{"formula": "trigonal ordered CdS0.5Se0.5", "sg": "P3m1", "case": "uniaxial [11-20] strain of +1.5%", "xc": "DFT-PBEsol", "cell parameter a [angstrom]": 4.198, "c lattice constant [angstrom]": 13.67, "density [g/cm³]": 5.287, "⟨d_NN⟩ [angstrom]": 2.559, "minimum distance from S to its nearest neighbors [angstrom]": 2.523, "largest S–ligand distance in the first coordination shell [angstrom]": 2.552}
{"formula": "HCl", "sg": "I4mm", "case": "at 3 GPa", "xc": "r2SCAN+D3(BJ)", "remark": "doubtful", "cell parameter a [angstrom]": 3.549, "volumetric change [%]": -19.82}
{"formula": "InVP2Br2", "sg": "P-6m2", "case": "+1% biaxial strain in the (0001) plane", "xc": "PBE+D3(BJ)", "cell parameter a [angstrom]": 3.703, "c lattice constant [angstrom]": 11.72, "density [g/cm³]": 4.622, "⟨d_NN⟩ [angstrom]": 2.603, "minimum distance from In to its nearest neighbors [angstrom]": 2.924, "largest In–ligand distance in the first coordination shell [angstrom]": 2.924}
{"formula": "trigonal tellurium", "sg": "P3121", "case": "uniaxial [11-20] strain of +2%", "xc": "PBE+D3(BJ)", "cell parameter a [angstrom]": 4.315, "c lattice constant [angstrom]": 5.941, "density [g/cm³]": 6.555, "⟨d_NN⟩ [angstrom]": 2.911, "minimum distance from Te to its nearest neighbors [angstrom]": 2.911, "largest Te–ligand distance in the first coordination shell [angstrom]": 2.917, "experiment": "unstrained Te (hexagonal, P3121): a = 4.457, c = 5.927 Å; unstrained Te (metallic, P3121): density = 6.25 g/cm³ (293 K)"}
{"formula": "orthorhombic Hf2MgO5", "sg": "Cmcm", "xc": "DFT-PBEsol", "cell parameter a [angstrom]": 3.935, "b-axis length [angstrom]": 10.26, "c lattice constant [angstrom]": 10.36, "density [g/cm³]": 7.329, "⟨d_NN⟩ [angstrom]": 2.008, "minimum distance from Mg to its nearest neighbors [angstrom]": 1.997}
{"formula": "rhombohedral NbTaLi2S6", "sg": "R-3", "case": "uniaxial [0001] strain of -1.5%", "xc": "DFT-PBEsol", "cell parameter a [angstrom]": 6.251, "c lattice constant [angstrom]": 16.27, "density [g/cm³]": 4.343, "⟨d_NN⟩ [angstrom]": 2.426, "minimum distance from Li to its nearest neighbors [angstrom]": 2.475, "largest Li–ligand distance in the first coordination shell [angstrom]": 2.644}
{"formula": "Pt2Si3", "sg": "P63/mmc", "xc": "DFT-PBE", "cell parameter a [angstrom]": 3.940, "c lattice constant [angstrom]": 12.10, "density [g/cm³]": 9.685, "⟨d_NN⟩ [angstrom]": 2.478, "experiment": "Pt2Si3 (P63/mmc): a = 3.841, c = 11.924 Å (film, X-ray diffraction)"}
{"formula": "tetragonal Au2NiO4", "sg": "I41/a", "xc": "DFT-PBE", "cell parameter a [angstrom]": 5.551, "c lattice constant [angstrom]": 11.14, "density [g/cm³]": 10.00, "⟨d_NN⟩ [angstrom]": 1.933, "minimum distance from O to its nearest neighbors [angstrom]": 1.880, "largest O–ligand distance in the first coordination shell [angstrom]": 2.078}
{"formula": "trigonal ordered Ga0.5In0.5Sb", "sg": "P3m1", "case": "biaxial ε_∥ = +2%, (0001) plane", "xc": "DFT (LDA)", "cell parameter a [angstrom]": 4.498, "c lattice constant [angstrom]": 7.224, "density [g/cm³]": 5.616, "⟨d_NN⟩ [angstrom]": 2.694, "minimum distance from Sb to its nearest neighbors [angstrom]": 2.642, "largest Sb–ligand distance in the first coordination shell [angstrom]": 2.806}
{"formula": "orthorhombic ordered W0.5Mo0.5O3", "sg": "Amm2", "case": "biaxial ε_∥ = +1%, (001) plane", "xc": "DFT-PBEsol", "cell parameter a [angstrom]": 7.466, "b-axis length [angstrom]": 5.542, "c lattice constant [angstrom]": 5.464, "density [g/cm³]": 5.520, "⟨d_NN⟩ [angstrom]": 1.795, "minimum distance from Mo to its nearest neighbors [angstrom]": 1.739}
{"formula": "tetragonal MnBaSb2", "sg": "I4/mmm", "xc": "DFT-PBEsol", "cell parameter a [angstrom]": 4.384, "c lattice constant [angstrom]": 24.11, "density [g/cm³]": 6.247, "⟨d_NN⟩ [angstrom]": 3.001, "minimum distance from Ba to its nearest neighbors [angstrom]": 3.534, "largest Ba–ligand distance in the first coordination shell [angstrom]": 3.925, "experiment": "a = 4.53, c = 24.34 Å (diffraction)"}
{"formula": "Mo5As4", "sg": "I4/m", "xc": "DFT-PBE", "cell parameter a [angstrom]": 9.679, "c lattice constant [angstrom]": 3.292, "density [g/cm³]": 8.392, "⟨d_NN⟩ [angstrom]": 2.541, "experiment": "a = 9.595, c = 3.284 Å (powder, X-ray diffraction)"}
{"formula": "trigonal Sn2K2AsSb", "sg": "P3m1", "case": "uniaxial [1-100] strain of -2%", "xc": "DFT-PBE", "cell parameter a [angstrom]": 4.271, "c lattice constant [angstrom]": 13.13, "density [g/cm³]": 4.051, "⟨d_NN⟩ [angstrom]": 3.041, "minimum distance from Sn to its nearest neighbors [angstrom]": 2.781, "largest Sn–ligand distance in the first coordination shell [angstrom]": 2.899}
{"formula": "Ga2ScInO6", "sg": "R3", "case": "-2% biaxial strain in the (0001) plane", "xc": "DFT-PBEsol", "cell parameter a [angstrom]": 5.082, "c lattice constant [angstrom]": 14.27, "density [g/cm³]": 6.167, "⟨d_NN⟩ [angstrom]": 1.957, "minimum distance from Ga to its nearest neighbors [angstrom]": 1.927, "largest Ga–ligand distance in the first coordination shell [angstrom]": 2.048}
{"formula": "hexagonal zinc telluride", "sg": "P63mc", "xc": "DFT-PBEsol", "cell parameter a [angstrom]": 4.282, "c lattice constant [angstrom]": 7.050, "density [g/cm³]": 5.724, "⟨d_NN⟩ [angstrom]": 2.628, "experiment": "a = 4.31, c = 7.09 Å (hexagonal high-temperature form, high-temperature form, above 430 C); ZnTe (zincblende, F-43m): density = 5.7 g/cm³"}
{"formula": "D022 tantalum trialuminide", "sg": "I4/mmm", "case": "at 16 GPa", "xc": "DFT-PBEsol", "cell parameter a [angstrom]": 3.709, "c lattice constant [angstrom]": 8.224, "density [g/cm³]": 7.688, "⟨d_NN⟩ [angstrom]": 2.623, "minimum distance from Ta to its nearest neighbors [angstrom]": 2.623, "largest Ta–ligand distance in the first coordination shell [angstrom]": 2.769, "experiment": "TaAl3 (I4/mmm) at ambient pressure: density = 7.02 g/cm³ (given as specific gravity); TaAl3 (tI8, I4/mmm) at ambient pressure: a = 3.84 Å"}
{"formula": "YLuAl2O6", "sg": "P-3m1", "case": "-1% biaxial strain in the (0001) plane", "xc": "DFT-PBE", "cell parameter a [angstrom]": 3.384, "c lattice constant [angstrom]": 11.60, "density [g/cm³]": 5.973, "⟨d_NN⟩ [angstrom]": 1.939, "minimum distance from O to its nearest neighbors [angstrom]": 1.837, "largest O–ligand distance in the first coordination shell [angstrom]": 1.954}
{"formula": "Si2GeSn", "sg": "P-4m2", "case": "-1.5% biaxial strain in the (001) plane", "xc": "DFT-PBE", "cell parameter a [angstrom]": 4.063, "c lattice constant [angstrom]": 5.920, "density [g/cm³]": 4.205, "⟨d_NN⟩ [angstrom]": 2.484, "minimum distance from Si to its nearest neighbors [angstrom]": 2.452, "largest Si–ligand distance in the first coordination shell [angstrom]": 2.578}
{"formula": "monoclinic ordered Ta0.5Nb0.5W", "sg": "P2/m", "case": "biaxial ε_∥ = -1%, (001) plane", "xc": "DFT-PBEsol", "cell parameter a [angstrom]": 2.759, "b-axis length [angstrom]": 4.477, "c lattice constant [angstrom]": 5.366, "density [g/cm³]": 16.30, "⟨d_NN⟩ [angstrom]": 2.754, "minimum distance from W to its nearest neighbors [angstrom]": 2.752}
{"formula": "I-gold monobromide", "xc": "PBE+D3(BJ)", "cell parameter a [angstrom]": 7.030, "c lattice constant [angstrom]": 9.073, "density [g/cm³]": 8.202, "⟨d_NN⟩ [angstrom]": 2.433, "minimum distance from Br to its nearest neighbors [angstrom]": 2.433, "largest Br–ligand distance in the first coordination shell [angstrom]": 2.433, "experiment": "a = 6.94, c = 9.252 Å (diffraction); AuBr (tetragonal): density = 8.2 g/cm³ (298 K)"}
{"formula": "CaF2-type cobalt disilicide", "case": "uniaxial [111] strain of -0.5%", "xc": "DFT-PBEsol", "cell parameter a [angstrom]": 5.309, "density [g/cm³]": 5.110, "⟨d_NN⟩ [angstrom]": 2.295, "minimum distance from Co to its nearest neighbors [angstrom]": 2.295, "largest Co–ligand distance in the first coordination shell [angstrom]": 2.300, "avg. transverse strain ε_T [%]": 0.137, "experiment": "unstrained CoSi2 (cubic, Fm-3m): a = 5.365 Å, density = 4.94 g/cm³ (theoretical density)"}
{"formula": "orthorhombic Zn3CdS2Te2", "sg": "Cmm2", "xc": "DFT-r2SCAN", "cell parameter a [angstrom]": 8.280, "b-axis length [angstrom]": 8.372, "c lattice constant [angstrom]": 5.833, "density [g/cm³]": 5.157, "⟨d_NN⟩ [angstrom]": 2.470, "minimum distance from S to its nearest neighbors [angstrom]": 2.382}
{"formula": "monoclinic Nb2Ta2AsP3", "sg": "Cm", "case": "biaxial ε_∥ = -1.2%, (010) plane", "xc": "DFT-PBEsol", "cell parameter a [angstrom]": 11.70, "b-axis length [angstrom]": 3.372, "c lattice constant [angstrom]": 6.629, "density [g/cm³]": 9.477, "⟨d_NN⟩ [angstrom]": 2.512, "minimum distance from Nb to its nearest neighbors [angstrom]": 2.500}
{"formula": "tetragonal ZnCuTi2Si4", "sg": "P-4m2", "case": "biaxial ε_∥ = +3.6%, (110) plane", "xc": "DFT-PBEsol", "cell parameter a [angstrom]": 3.608, "c lattice constant [angstrom]": 8.852, "density [g/cm³]": 4.861, "⟨d_NN⟩ [angstrom]": 2.519, "minimum distance from Cu to its nearest neighbors [angstrom]": 2.490, "largest Cu–ligand distance in the first coordination shell [angstrom]": 2.612}
{"formula": "orthorhombic Ga4Na9", "sg": "Cmcm", "case": "biaxial ε_∥ = +1%, (001) plane", "xc": "DFT-r2SCAN", "cell parameter a [angstrom]": 5.393, "b-axis length [angstrom]": 9.345, "c lattice constant [angstrom]": 27.16, "density [g/cm³]": 2.357, "⟨d_NN⟩ [angstrom]": 2.893, "minimum distance from Ga to its nearest neighbors [angstrom]": 2.388}
{"formula": "Pb2TeS", "sg": "P4/mmm", "xc": "DFT-PBEsol", "cell parameter a [angstrom]": 4.389, "c lattice constant [angstrom]": 6.210, "density [g/cm³]": 7.971, "⟨d_NN⟩ [angstrom]": 3.103}
{"formula": "Zr2Ge2TeO", "sg": "P4mm", "xc": "DFT-PBE", "cell parameter a [angstrom]": 3.537, "c lattice constant [angstrom]": 9.078, "density [g/cm³]": 6.892, "⟨d_NN⟩ [angstrom]": 2.637, "minimum distance from Zr to its nearest neighbors [angstrom]": 2.538, "largest Zr–ligand distance in the first coordination shell [angstrom]": 2.913}
{"formula": "hexagonal molybdenum mononitride", "sg": "P63/mmc", "case": "biaxial ε_∥ = +1.6%, (0001) plane", "xc": "DFT-PBEsol", "cell parameter a [angstrom]": 2.878, "c lattice constant [angstrom]": 11.20, "density [g/cm³]": 9.096, "⟨d_NN⟩ [angstrom]": 2.159, "minimum distance from N to its nearest neighbors [angstrom]": 2.145, "largest N–ligand distance in the first coordination shell [angstrom]": 2.201, "experiment": "unstrained MoN (hexagonal): density = 9.2 g/cm³ (298 K)"}
{"formula": "tin(II) selenide", "case": "two-dimensional structure", "xc": "DFT-PBE", "cell parameter a [angstrom]": 4.315, "⟨d_NN⟩ [angstrom]": 2.720, "out-of-plane distance between the outermost atoms [angstrom]": 2.721, "minimum distance from Se to its nearest neighbors [angstrom]": 2.720, "largest Se–ligand distance in the first coordination shell [angstrom]": 3.051}
{"formula": "hexagonal ordered Al3Si0.5Ge0.5", "sg": "P-6m2", "case": "uniaxial [1-100] strain of +1.5%", "xc": "DFT-PBE", "cell parameter a [angstrom]": 5.742, "c lattice constant [angstrom]": 4.756, "density [g/cm³]": 3.247, "⟨d_NN⟩ [angstrom]": 2.814, "minimum distance from Ge to its nearest neighbors [angstrom]": 2.825, "largest Ge–ligand distance in the first coordination shell [angstrom]": 2.917}
{"formula": "rhombohedral ordered Ge1.5Si1.5N4", "sg": "R3", "case": "uniaxial [0001] strain of -0.75%", "xc": "DFT-PBE", "cell parameter a [angstrom]": 9.454, "c lattice constant [angstrom]": 5.753, "density [g/cm³]": 4.634, "⟨d_NN⟩ [angstrom]": 1.773, "minimum distance from Si to its nearest neighbors [angstrom]": 1.738, "largest Si–ligand distance in the first coordination shell [angstrom]": 1.800}
{"formula": "tetragonal ordered W0.75Mo0.25O3", "sg": "I4mm", "case": "biaxial ε_∥ = +2.4%, (001) plane", "xc": "DFT-PBEsol", "cell parameter a [angstrom]": 7.705, "c lattice constant [angstrom]": 7.740, "density [g/cm³]": 6.067, "⟨d_NN⟩ [angstrom]": 1.854, "minimum distance from Mo to its nearest neighbors [angstrom]": 1.750, "largest Mo–ligand distance in the first coordination shell [angstrom]": 1.931}